First-principles data

ordered W0.25Mo0.75 in P4/mmm / r2SCAN meta-GGA / volume: 16 Å³/atom
Si, at p = 3 GPa / GW (G0W0 from PBE) / theoretical minimum vertical band gap: 3.195 eV; vs experiment: Si (Fd-3m) at ambient pressure: smallest direct gap = 3.4 eV (300 K)
galena (PbS) / LAK / volume: 28 Å³/atom; vs experiment: volume = 25.98 Å³/atom (200 K, diffraction)
ordered Si0.5Sn0.5 in R-3m / DFT (PBEsol) / second-order elastic constant C13: 40.56 GPa / second-order elastic constant C33: 114.5 GPa / second-order elastic constant C44: 22.94 GPa / Voigt-Reuss-Hill Poisson ratio ν_VRH: 0.330 / empirically estimated Vickers hardness: 3.092 GPa / vL (polycrystal): 4.205 km/s